Formula & Symmetry & Functional & Result & measured \\
\hline
LiInTh2N4 & Cmmm & DFT-HSE06 & theoretical minimum direct band gap 0.90 eV & - \\
silica & Pa$\bar{3}$ & r2SCAN0 & theoretical minimum direct band gap 8.68 eV; D$_{calc}$ 2.15 g/cm3 & SiO2 (P42/mnm): optical gap = 8.75 eV (single crystal, 290 K, optical absorption threshold); SiO2 (amorphous, fused quartz): density = 2200 kg/m³ (298 K) \\
magnesium tin nitride & R$\bar{3}$m & DFT-HSE06 & theoretical minimum direct band gap 3.36 eV & MgSnN2 (alloy, Fm-3m): band gap = 2.3 eV \\
O$_{5}$Sc$_{2}$Sr$_{2}$ & C2/m & DFT-HSE06 & theoretical minimum direct band gap 5.29 eV & - \\
GaInO$_{6}$V$_{2}$ & C2/m & DFT-HSE06 & theoretical minimum direct band gap 2.38 eV; D$_{calc}$ 5.60 g/cm3 & - \\
Au$_{2}$O$_{5}$Pt & P$\bar{1}$ & r2SCAN+rVV10 & theoretical minimum direct band gap 0.73 eV & - \\
germanium disulfide & C2 & DFT-HSE06 & theoretical minimum direct band gap 3.88 eV; D$_{calc}$ 1.55 g/cm3 & GeS2 (phase not stated): density = 2.94 g/cm³ (287 K) \\
CdCs$_{2}$Ge$_{4}$ & F$\bar{4}$3m & r2SCANh & theoretical minimum direct band gap 1.62 eV; D$_{calc}$ 4.92 g/cm3; signed distance to the hull of all other phases (positive above) 60 meV atom⁻¹ & - \\
Fe$_{6}$Li$_{9}$O$_{32}$P$_{8}$V & Pm & DFT-HSE06 & theoretical minimum direct band gap 2.17 eV; D$_{calc}$ 3.48 g/cm3; signed distance to the hull of all other phases (positive above) 7 meV atom⁻¹ & - \\
SrZn2MoN4 & Pmn21 & DFT-r2SCAN & theoretical minimum direct band gap 2.37 eV & - \\
IrO$_{6}$Si$_{2}$ & P$\bar{1}$ & DFT-HSE06 & theoretical minimum direct band gap 1.79 eV & - \\
scandium vanadate & P2/c & DFT-r2SCAN & theoretical minimum direct band gap 2.38 eV & ScVO4 (I41/amd): optical gap = 3.49 eV (77 K, lowest band of the luminescence excitation spectrum) \\
CaCo$_{2}$O$_{4}$ & P4$_{1}$22 & DFT-r2SCAN & theoretical minimum direct band gap 1.76 eV & - \\
MgHfO3 & Pc & DFT-r2SCAN & theoretical minimum direct band gap 4.09 eV & - \\
As$_{4}$Ca$_{4}$Hf & C2/c & r2SCAN+rVV10 & theoretical minimum direct band gap 1.05 eV & - \\
Sr3Y2Sb4 & R3 & DFT-r2SCAN & theoretical minimum direct band gap 0.96 eV & - \\
InGa3O6 & C2/c & DFT-r2SCAN & theoretical minimum direct band gap 2.45 eV & In0.5Ga1.5O3 (alloy, monoclinic beta-Ga2O3 type (dominant), C2/m): band gap = 4.55 eV (film) \\
BiO$_{4}$Ru & C2/c & HSEsol & theoretical minimum direct band gap 1.37 eV; D$_{calc}$ 8.63 g/cm3; signed distance to the hull of all other phases (positive above) -3 meV atom⁻¹ & - \\
AgCeSe$_{2}$ & I4$_{1}$md & DFT-HSE06 & theoretical minimum direct band gap 1.50 eV & - \\
Cu$_{2}$GaInS$_{4}$ & I$\bar{4}$2m & DFT-HSE06 & theoretical minimum direct band gap 1.43 eV & - \\
CuF$_{8}$Hg & P$\bar{1}$ & DFT-HSE06 & theoretical minimum direct band gap 1.88 eV & - \\
Fe$_{2}$Mn$_{2}$O$_{9}$Tc$_{2}$ & P$\bar{3}$c1 & DFT-HSE06 & theoretical minimum direct band gap 1.91 eV & - \\
bismuth ferrite & P6$_{3}$cm & DFT-HSE06 & theoretical minimum direct band gap 2.41 eV & - \\
Y3Mg2NbN6 & C2/m & DFT-HSE06 & theoretical minimum direct band gap 1.73 eV & - \\